DFT results

Within r2SCAN+rVV10, NaMnAs [P4/nmm] is found to have a V/N of 20 A^3/atom. When it is measured, the volume is 20.87 Å³/atom (diffraction). Within DFT-r2SCAN, ordered Sc₀.₅In₀.₅N [Pna2₁] is found to have a V/N of 15 A^3/atom. Ta₆IrSi₂ [I4/mcm] was studied in DFT-PBE, where its V/N equals 17 A^3/atom. Li₃Sc₃Nb₂C₄ [R3̄m] was studied in DFT-r2SCAN, where its V/N equals 16 A^3/atom.